Compound, Space group, System, experiment, Functional, Workfunction [eV]
face-centered cubic Pt, -, "(001) face, t_film = 4.0 Å", Pt (Fm-3m): work function = 5.7 eV (approximate mid-value of reported values), GGA-PBEsol, 5.85
ZrSnS2Se2, P2/m, "sheet, 2 layers", -, LDA, 6.23
LiCrSSe, "R3m, No. 160", "(112̄0) face, t_film = 7.2 Å", -, vdW-DF-cx, 4.46
tantalum niobium phosphide (TaNbP₂), "Imm2, No. 44", "(010) face, t_film = 6.7 Å", -, GGA-PBE, 4.75
platinum palladium germanide (PtPdGe₂), "Pmn2₁, No. 31", "(100) face, t_film = 7.4 Å", -, GGA-PBE, 4.59
lanthanum manganese silicide (LaMnSi), "P4/nmm, No. 129", "(100) face, t_film = 10.0 Å", LaMnSi (P4/nmm): work function = 3.2 eV, GGA-PBEsol, 2.88
W₃Ge₂Si₄, "Fmm2, No. 42", "(100) face, t_film = 9.2 Å", -, GGA-PBE, 4.41
InZrCN, "P4/mmm, No. 123", "(110) face, t_film = 9.3 Å", -, LDA, 3.91
palladium nickel silicide (PdNiSi), "P3m1, No. 156", "(112̄0) face, t_film = 4.0 Å", -, GGA-PBEsol, 4.69
bcc Fe, Im-3m, "(001) surface, 17.0 Å film", work function = 4.67 eV ((001) face), GGA-PBEsol, 4.01
Ir, -, "(001) film, about 10 Å thick, with Co for the outermost Ir", -, vdW-DF, 3.89
tungsten silicide (WSi₂), -, "(001) surface slab, approximately 8 Å thick, with As on the outermost Si sites", -, GGA-PBE, 4.91
Cu3Au-type Cu₃Pt, -, "(111) face, t_film = 4.3 Å", -, LDA, 5.51
Nb₃CN₂, "Amm2, No. 38", "(010) face, t_film = 4.6 Å", -, GGA-PBEsol, 4.23
HfTeS₂, "P2₁/m, No. 11", "2D form, layer count 1", -, r²SCAN+rVV10, 4.77
TiAgAl2, P4/mmm, "(110) surface, 10.2 Å film", -, r²SCAN+D3(BJ)-ATM, 4.37
TiS2, -, sheet, -, GGA-PBE, 5.69
FeB4, Pnnm, "(010) surface, 10.5 Å film", -, r²SCAN, 5.86
MoSeTe, "Pmn2₁, No. 31", "2D form, layer count 1", -, r²SCAN, 4.43
Pd4S, P-421c, "(100) surface, 10.2 Å film", -, GGA-PBEsol, 4.89
niobium molybdenum palladium silicide (NbMoPd₂Si₂), "Pmn2₁, No. 31", "(100) face, t_film = 3.7 Å", -, GGA-PBE, 4.66
palladium telluride (PdTe₂), "Pa3̄, No. 205", "(001) face, t_film = 9.8 Å", -, GGA-PBE, 4.48
Nb2WMo, Cmmm, "(010) surface, 4.5 Å film", -, GGA-PBEsol, 4.60
MnP-type NiSi, "Pnma, No. 62", "(100) face, t_film = 5.2 Å", NiSi (Pnma): work function = 4.82 eV, GGA-PBEsol, 4.99